Simulation summary

With DFT (LDA), we obtain for Co₂NbSi₂ in No. 139 a mean atomic volume of 12.3 Å³/atom.

Calculations on AgCd₂AlTe₄ in No. 121 (biaxial ε_∥ = +3%, (001) plane) with DFT (r2SCAN) yield a mean atomic volume of 33.5 Å³/atom.

With DFT (LDA), we obtain for Ni₂Sn₃ in No. 194 a mean atomic volume of 17.9 Å³/atom.

Calculations on ScInS₂ in No. 166 with DFT (r2SCAN) yield a mean atomic volume of 22.7 Å³/atom.

Calculations on PdAu₂In in No. 216 with DFT (r2SCAN) yield a mean atomic volume of 17.5 Å³/atom.

Calculations on Ga3AlP2Sb2 in Cmm2 with rVV10+SOC yield a mean atomic volume of 25.5 Å³/atom.

Calculations on AuIn in No. 194 with TM yield a mean atomic volume of 21.9 Å³/atom.

Calculations on IrPt3Rh4 in R-3m (at 4.5 GPa) with DFT (LDA) yield a mean atomic volume of 13.8 Å³/atom.

Calculations on ScAl₂ in No. 191 with HSE03 yield a mean atomic volume of 18.3 Å³/atom.

Calculations on Si5C2Ge3 in R3m (at 2 GPa) with GFN1-xTB (tight binding) yield a mean atomic volume of 17.6 Å³/atom.

Calculations on NaKTe in F-43m with PET-MAD-S 1.6 (machine-learned potential) yield a mean atomic volume of 38.9 Å³/atom. Experiment gives NaKTe (Pnma) a volume of 33.78 Å³/atom (diffraction).

Calculations on ordered Ba₀.₅Sr₀.₅O₂ in No. 38 with hybrid DFT (HSE06) yield a mean atomic volume of 19.3 Å³/atom.